Rb₂InAlS₄ in P2/m, no. 10 by r2SCAN meta-GGA (remark: without LO-TO splitting) => highest Γ-point phonon frequency 344 1/cm
MgAuCuGa in F-43m, no. 216 by GGA-PBEsol (remark: without LO-TO splitting) => highest Γ-point phonon frequency 264 1/cm
CdPSeTe2 in C2/m by DFT-LDA (remark: without LO-TO splitting) => highest Γ-point phonon frequency 429 1/cm
metacinnabar (HgS), under biaxial strain of +3% in the (001) plane, other dimensions fixed by optPBE-vdW (remark: without LO-TO splitting) => highest Γ-point phonon frequency 129 1/cm [experiment: HgS (F-43m): highest zone-centre phonon 177 cm⁻¹ (film, optical spectra)]
HgZnTe₂ in R3m, no. 160 by r2SCAN meta-GGA (remark: without LO-TO splitting) => highest Γ-point phonon frequency 170 1/cm
LiY₂Ag in P4/mmm, no. 123 by GGA-PBEsol (remark: without LO-TO splitting) => highest Γ-point phonon frequency 332 1/cm
GaAl₃As₃P in Pmm2, no. 25 by GGA-PBEsol (remark: without LO-TO splitting) => highest Γ-point phonon frequency 423 1/cm
NaAuS₂ in C2/m, no. 12 by PET-OMAD-S (machine-learned potential) (remark: without LO-TO splitting) => highest Γ-point phonon frequency 326 1/cm